DFT results

HSE06 gives Mo2Co (space group I4/mcm) (-2.25% uniaxial strain along [110]) a density of states N(E) averaged over approximately EF ± 0.2 eV of 0.728 states/eV per atom.

r²SCAN+rVV10 gives MgS (space group R3m) a V/N of 22.5 A^3/atom. In the lab, MgS (Fm-3m) shows a volume of 17.61 Å³/atom (diffraction).